Computed values

When LaNiIn2 (Cmmm) is calculated with GGA-PBEsol, the volume is 23.0 Å³ per atom. We ran GFN1-xTB (tight binding) on 2H-gallium monoarsenide (+2.4% uniaxial strain along [11-20]) and found that its energy relative to the unstrained cell is 3.255 meV/atom and its uniaxial stress, positive in tension is 1.784 GPa. We ran optB86b-vdW on PdS2 (P-3m1) (remark: doubtful: it includes the strain energy of another functional's geometry) and found that its formation energy is -0.35 eV per atom. Experimentally, PdS2 (Pbca) has a formation enthalpy of -78 kJ/mol (give or take 0.044, at 298 K). We ran GGA-PBEsol on SrCa2Pd3O6 (Cmmm) and found that its density of states within about 0.4 eV of the Fermi level is 0.431 states/eV per atom. When ZrNiSi2 (Pmn21) (+1.5% biaxial strain in the (100) plane) is calculated with SevenNet-0 (machine-learned potential), the energy relative to the unstrained cell is 2.353 meV/atom and the mean in-plane stress, positive in tension is 1.547 GPa. We ran SevenNet-0 (machine-learned potential) on Al3P2As (P3m1) (+0.75% uniaxial strain along [0001]) (remark: without LO-TO splitting) and found that its highest zone-center phonon is 400 cm⁻¹. We ran GGA-PBEsol on BaSrTi2O6 (P4/mmm) (P4/mmm order with 67% unlike pairs) and found that its energy relative to the Fm-3m order is -3.161 meV/atom. We ran r²SCAN on Fe2Co5Ni (P4/mmm) and found that its density of states within about 0.2 eV of the Fermi level is 0.855 states/eV per atom, its spin polarisation near the Fermi level is -71.75 % and its largest spin moment on one atom is 2.751 μB. When LiPbTiH6 (F-43m) is calculated with HSE, the largest spin moment on one atom is 0.287 μB. When Hf2NiCu (Amm2) is calculated with GGA-PBE, the volume is 16.7 Å³ per atom. When ZrPtSe4 (P2/c) (-0.5% biaxial strain in the (100) plane) is calculated with PBE+D3(BJ), the energy relative to the unstrained cell is 0.380 meV/atom and the mean in-plane stress, positive in tension is -0.541 GPa. We ran GGA-PBEsol on 1T-RhTe2 (P-3m1) (-1.2% biaxial strain in the (0001) plane) and found that its calculated band gap is 0.00 eV. Experimentally, unstrained RhTe2 (pyrite type, Pa-3) has a band gap of 0 eV (a metal, no gap). We ran GGA-PBE on CsPbIF2 (P4/mmm) and found that its volume is 33.6 Å³ per atom. We ran HSE06@PBE on cubic vacancy-ordered double perovskite rubidium hexaiodotellurate(IV) (on the lattice of Cs2TeI6) and found that its calculated smallest direct gap is 2.257 eV. We ran SevenNet-0 (machine-learned potential) on ordered Ba2Zn0.5Cd0.5Sn (R-3m) and found that its formation energy is -0.52 eV per atom. When cubic antiperovskite Ca3NAs is calculated with GGA-PBEsol, the electron effective mass is 0.23 electron masses.